First-principles data

Formula & Space group & System & Functional & Remark & Result & experimental value \\
\hline
Pb3Sn2S4Se & Cm & - & B3LYP & doubtful: the step to a band edge, which was taken from another method's bands, may not hold here & computed widest DOS gap near the Fermi level E$_F$ 1.084 eV; computed energy gap between occupied and unoccupied states 1.084 eV & - \\
NbKO$_3$ & Amm2, orthorhombic & -1% biaxial strain in the (100) plane & HSE06@PBE & - & computed widest DOS gap near the Fermi level E$_F$ 3.695 eV; computed energy gap between occupied and unoccupied states 3.695 eV & - \\
ordered In$_{0.5}$Ga$_{1.5}$O$_3$ & Cm, monoclinic & neutral antisite In on the Ga sublattice (site 2 of 3), 30-atom supercell & HSE06@PBE & - & computed widest DOS gap near the Fermi level E$_F$ 3.582 eV; computed energy gap between occupied and unoccupied states 3.582 eV & In0.5Ga1.5O3 (alloy): band gap = 4.55 eV (PLD film) \\
Ga$_5$InN$_6$ & P3m1, trigonal & - & HSE06+D3(BJ) & - & computed widest DOS gap near the Fermi level E$_F$ 2.114 eV; computed energy gap between occupied and unoccupied states 2.114 eV & - \\
CuAu-I Ga$_{0.5}$Al$_{0.5}$As & - & In atom occupying a Ga lattice site, substituted fraction x = 1/8 & HSE06@PBE & - & computed widest DOS gap near the Fermi level E$_F$ 1.707 eV; computed energy gap between occupied and unoccupied states 1.707 eV & - \\
ordered Hf$_{0.75}$Zr$_{0.25}$O$_2$ & I$\bar{4}$2m, tetragonal & neutral native Zr interstitial, 24-atom supercell & LAK & - & computed widest DOS gap near the Fermi level E$_F$ 2.339 eV; computed energy gap between occupied and unoccupied states 0.915 eV & - \\
CaCsCl$_3$ & Cmmm, orthorhombic & Lu atom occupying a Ca lattice site, -1.5% biaxial strain in the (110) plane (indexed on the ordered cell), 1 in 6 & HSE06+D3(BJ)-ATM & - & computed widest DOS gap near the Fermi level E$_F$ 6.316 eV; computed energy gap between occupied and unoccupied states 0.000 eV; largest local magnetic moment (spin contribution) 0.302 Bohr magnetons & - \\
carobbiite (KF) & - & - & GGA-PBEsol & - & computed widest DOS gap near the Fermi level E$_F$ 6.187 eV; computed energy gap between occupied and unoccupied states 6.187 eV & band gap = 10.8 eV \\
ordered Cd$_{0.5}$Mg$_{0.5}$S$_{0.5}$Se$_{0.5}$ & Pmm2, orthorhombic & - & HSE06@PBE & - & computed widest DOS gap near the Fermi level E$_F$ 2.566 eV; computed energy gap between occupied and unoccupied states 2.566 eV & - \\
ordered CuGa$_{0.5}$Al$_{0.5}$O$_2$ & C2/m, monoclinic & neutral Al vacancy, +2.4% biaxial strain in the (10$\bar{1}$0) plane, 32-atom supercell & r2SCAN meta-GGA & - & computed widest DOS gap near the Fermi level E$_F$ 0.912 eV; computed energy gap between occupied and unoccupied states 0.000 eV & undoped CuGa0.5Al0.5O2 (alloy, R-3m): band gap = 2.84 eV (optical absorption) \\
MnBa$_2$O$_3$ & C2/c, monoclinic & Cr atom occupying a Mn lattice site, substituted fraction x = 1/4 & GGA-PBE & not the ground state & computed widest DOS gap near the Fermi level E$_F$ 0.395 eV; computed energy gap between occupied and unoccupied states 0.395 eV & - \\
ordered HfGe$_{0.5}$Si$_{0.5}$O$_4$ & I$\bar{4}$, tetragonal & Sb atom occupying a Si lattice site, substituted fraction x = 1/5 & GGA-PBE & - & computed widest DOS gap near the Fermi level E$_F$ 2.534 eV; computed energy gap between occupied and unoccupied states 0.000 eV & - \\
ordered LiBa$_{0.5}$Sr$_{0.5}$H$_3$ & P4/mmm, tetragonal & O atom occupying a H lattice site (site 3 of 3), dopant: O, 8.33% & HSE06 hybrid DFT & doubtful: the moment doesn't fit the electron count, so bands are partly filled on this k-mesh & computed widest DOS gap near the Fermi level E$_F$ 2.771 eV; computed energy gap between occupied and unoccupied states 0.000 eV; total spin moment per cell 0.750 Bohr magnetons; largest local magnetic moment (spin contribution) 0.229 Bohr magnetons & - \\
Ta$_2$ScYO$_8$ & P2, monoclinic & F atom occupying an O lattice site (next to 2 Ta and 1 Y), dopant: F, 12.5% & WC & - & computed widest DOS gap near the Fermi level E$_F$ 2.997 eV; computed energy gap between occupied and unoccupied states 0.000 eV & - \\
LaAlO3 & Imma & Zn substituting for Al, 25% Zn & GGA-PBEsol & - & computed widest DOS gap near the Fermi level E$_F$ 3.736 eV; computed energy gap between occupied and unoccupied states 0.000 eV & undoped LaAlO3 (rhombohedral perovskite, R-3c): band gap = 5.5 eV (single crystal, 300 K, VUV optical absorption) \\
Ta3VO10 & Pm & - & PBE0 & - & computed widest DOS gap near the Fermi level E$_F$ 3.739 eV; computed energy gap between occupied and unoccupied states 3.739 eV & - \\
β-PbO & Pbcm, orthorhombic & neutral O vacancy, 32-atom supercell & DFT-LDA & - & computed widest DOS gap near the Fermi level E$_F$ 0.884 eV; computed energy gap between occupied and unoccupied states 0.575 eV & undoped PbO (orthorhombic beta, Pbcm): band gap = 2.5 eV \\
Zn$_2$CdTe$_3$ & P3m1, trigonal & neutral Te vacancy (next to 4 Zn), 24-atom supercell & HSE06 hybrid DFT & - & computed widest DOS gap near the Fermi level E$_F$ 1.831 eV; computed energy gap between occupied and unoccupied states 1.831 eV & - \\
ordered Al$_{0.75}$In$_{0.25}$P$_{0.5}$Sb$_{0.5}$ & P1, triclinic & neutral antisite In on the Al sublattice (site 1 of 3), 32-atom supercell & GGA-PBE & - & computed widest DOS gap near the Fermi level E$_F$ 0.782 eV; computed energy gap between occupied and unoccupied states 0.782 eV & - \\
Cu2InGaS4 & I-4 & neutral Ga-on-In antisite, 32-atom cell & GGA-PBE & - & computed widest DOS gap near the Fermi level E$_F$ 0.288 eV; computed energy gap between occupied and unoccupied states 0.288 eV & - \\
Al$_3$NO$_3$ & R$\bar{3}$m, rhombohedral & neutral native N interstitial, 28-atom supercell & HSE06 hybrid DFT & - & computed widest DOS gap near the Fermi level E$_F$ 2.896 eV; computed energy gap between occupied and unoccupied states 2.896 eV; total spin moment per cell 1 Bohr magnetons; largest local magnetic moment (spin contribution) 0.488 Bohr magnetons & - \\
ordered W$_{0.5}$Mo$_{0.5}$SeTe & P3m1, trigonal & S atom occupying a Te lattice site (next to 3 W), substituted fraction x = 1/8 & PBE+D3(BJ) & - & computed widest DOS gap near the Fermi level E$_F$ 0.504 eV; computed energy gap between occupied and unoccupied states 0.504 eV & - \\
SiC$_3$ & R3m, rhombohedral & N atom occupying a C lattice site (next to 3 C and 1 Si), biaxial ε$_∥$ = -0.75% in (0001) ({111} in cubic indices), 1/21 substitution & HSE06 hybrid DFT & doubtful & computed widest DOS gap near the Fermi level E$_F$ 1.184 eV & - \\
Be$_3$Cd$_3$S$_5$Se & P3m1, trigonal & neutral Cd vacancy (site 2 of 3), 36-atom supercell & GGA-PBEsol & doubtful: the moment doesn't fit the electron count, so bands are partly filled on this k-mesh & computed widest DOS gap near the Fermi level E$_F$ 1.380 eV; computed energy gap between occupied and unoccupied states 0.000 eV & - \\
willemite-II Si$_3$N$_4$ & I$\bar{4}$3d, cubic & - & RPBE+D3 & - & computed widest DOS gap near the Fermi level E$_F$ 4.102 eV; computed energy gap between occupied and unoccupied states 4.102 eV & Si3N4 (amorphous): band gap = 5.0 eV (stoichiometric) \\
S & P3121 & - & vdW-DF-cx & - & computed widest DOS gap near the Fermi level E$_F$ 2.477 eV; computed energy gap between occupied and unoccupied states 2.477 eV & S (native sulfur, Fddd): band gap = 2.6 eV (approximate) \\
Al$_2$HgSe$_4$ & C2, monoclinic & Sn atom occupying an Al lattice site (site 2 of 2), 10% Sn doping, +3% biaxial strain in the (110) plane & GGA-PBE & doubtful & computed widest DOS gap near the Fermi level E$_F$ 0.956 eV; computed energy gap between occupied and unoccupied states 0.000 eV & - \\
Sn$_2$CdO$_3$ & C2/m, monoclinic & Cl atom occupying an O lattice site (next to 1 Cd and 3 Sn), substituted fraction x = 1/18 & r2SCAN+rVV10 & - & computed widest DOS gap near the Fermi level E$_F$ 1.085 eV; computed energy gap between occupied and unoccupied states 0.000 eV & - \\
Al$_2$O$_3$ & R$\bar{3}$, rhombohedral & Ge atom occupying an Al lattice site (site 1 of 3), dopant: Ge, 25% & GGA-PBEsol & doubtful: the moment doesn't fit the electron count, so bands are partly filled on this k-mesh & computed widest DOS gap near the Fermi level E$_F$ 2.467 eV; computed energy gap between occupied and unoccupied states 0.000 eV & undoped Al2O3 (R-3c): band gap = 9.57 eV (at an unstated temperature, by vacuum ultraviolet spectroscopy) \\
ordered Hf$_{0.5}$Zr$_{0.5}$O$_2$ & C2/m, monoclinic & - & HSE06 hybrid DFT & - & computed widest DOS gap near the Fermi level E$_F$ 5.799 eV; computed energy gap between occupied and unoccupied states 5.799 eV & - \\
Pb3SiGe2C6 & P31m & - & GGA-PBE & - & computed widest DOS gap near the Fermi level E$_F$ 0.344 eV; computed energy gap between occupied and unoccupied states 0.344 eV & - \\
BaSrTi2O6 & P4mm & Fe substituting for Ti (6-fold site), 1 in 6 & PBE0 & doubtful & computed widest DOS gap near the Fermi level E$_F$ 1.622 eV & Ba0.5Sr0.5TiO3 (alloy, Pm-3m): optical gap = 3.96 eV (film) \\